According to r2SCAN, MnFeOsIr2 in I4mm has a volume of 13.5 Å³/atom.
According to r2SCAN, Ag2Al3C in P-3m1 has a volume of 14.7 Å³/atom.
At the r2SCAN level, rocksalt praseodymium nitride in Fm-3m (ISPIN = 1) shows a volume of 17.7 Å³/atom. When PrN (Fm-3m) is measured, the volume is 17.07 Å³/atom (diffraction).
According to r2SCAN, Lu2Zn4HfO4S5 in I-4m2 has a volume of 17.3 Å³/atom.
According to r2SCAN+rVV10, Cu2CoSiS4 in I-42m has a volume of 17.4 Å³/atom. In the lab, it shows a volume of 17.87 Å³/atom (diffraction).
According to r2SCAN0, vaterite-type lutetium borate in C2/c has a volume of 10.3 Å³/atom. When LuBO3 (R-3c) is measured, the volume is 11.31 Å³/atom (diffraction).
According to HSE06, Ba8Hf3Nb4O24 in Pm-3m has a volume of 14.5 Å³/atom.
At the r2SCAN level, WC-type ZrSe shows a volume of 20.1 Å³/atom.
At the r2SCAN level, ZnAlON in P2_1/c shows a volume of 11.5 Å³/atom.
At the r2SCAN+rVV10 level, La2SnO in P4/nmm shows a volume of 26.3 Å³/atom.
At the r2SCAN level, Gd8Cr7O24 in P-1 shows a volume of 11.4 Å³/atom.
According to r2SCAN+rVV10, (H2S)(As4S4) in P-1 (ISPIN = 1) has a volume of 22.4 Å³/atom.
According to r2SCAN, Cu2VBr5 in I4/m has a volume of 24.0 Å³/atom.
At the r2SCAN level, LaYNiGa2 in Cmcm shows a volume of 21.6 Å³/atom.
According to r2SCAN, V5Ag in P4/nmm has a volume of 14.4 Å³/atom.
According to r2SCAN, Lu2Ge2O7 in C2/m (no spin) has a volume of 13.6 Å³/atom. Experiment gives Lu2Ge2O7 (P41212) a volume of 12.43 Å³/atom (diffraction).
At the HSE06 level, SrCu2O4 in Fmmm shows a volume of 14.1 Å³/atom.
According to r2SCAN+rVV10, B3ON2F in Pnnm has a volume of 9.4 Å³/atom.
According to r2SCAN, Y3Au3Sb4 in I-43d has a volume of 24.3 Å³/atom. Experiment gives Y3Au3Sb4 (I-43d) a volume of 23.66 Å³/atom (diffraction).
According to r2SCAN+rVV10, CsNi27Ge9Te18 in P-6m2 has a volume of 23.2 Å³/atom.
At the r2SCAN level, EuAg3MgIr3(SO4)8 in C2/m shows a volume of 12.6 Å³/atom.
At the r2SCAN+rVV10 level, KMo35Sb14P28 in P-6 shows a volume of 18.5 Å³/atom.
At the r2SCAN+U level, Fe7PtZr8F48 in C2/m shows a volume of 16.0 Å³/atom.
According to r2SCAN, Zr3Ge2 in P4/mbm has a volume of 19.5 Å³/atom.